HSE06@PBE run on (112̄0)-oriented ferroelectric LiNbO₃ surface (R3c, rhombohedral), 10.3 Å film finished: calculated minimum vertical band gap = 5.070 eV [experiment: bulk LiNbO3 (R3c): smallest direct gap 4.0 eV (single crystal, 298 K, direct transition)]
GGA-PBEsol run on cubic SrF₂, neutral interstitial H atom, 24-atom cell, F-rich finished: defect formation enthalpy ΔHf = 2.4 eV
PBE+D4 run on RbBi2 (I41/amd) finished: calculated band gap = 0.0 eV [experiment: RbBi2 (Fd-3m): band gap 0 eV (a metal, no gap)]
GGA-PBEsol run on TiVO₄ (I4̄m2, tetragonal) finished: electronic DOS in a window of about ±0.2 eV centered on the Fermi energy = 0.542 states/eV per atom, spin polarisation near the Fermi level = 92.83 %, largest local magnetic moment (spin contribution) = 0.958 Bohr magnetons
PET-OMat-S (machine-learned potential) run on TiRhCoAl (P4mm, tetragonal) finished: lowest Γ-point phonon frequency excluding acoustic modes (imaginary reported as negative) = 149.6 cm-1
GGA-PBE run on BaPbSO₆ (F4̄3m, cubic) finished: lattice parameter a = 8.290 Å
GGA-PBE run on Ca₆N₂SbAs (Fm3̄m, cubic) finished: hole effective mass (harmonic mean over directions) = 0.186 mₑ, Hill shear modulus = 50.46 GPa, Young's modulus E in the Hill approximation = 117.8 GPa, highest zone-center phonon frequency of the computed cell = 429.5 cm-1, ΔH_mix relative to Ca₃NSb (Pm3̄m) and Ca₃NAs (Pm3̄m) = 4.586 meV/atom
GGA-PBE run on Ni₂Cu₅ (C2/m, monoclinic) finished: mean atomic volume = 12 Å³/atom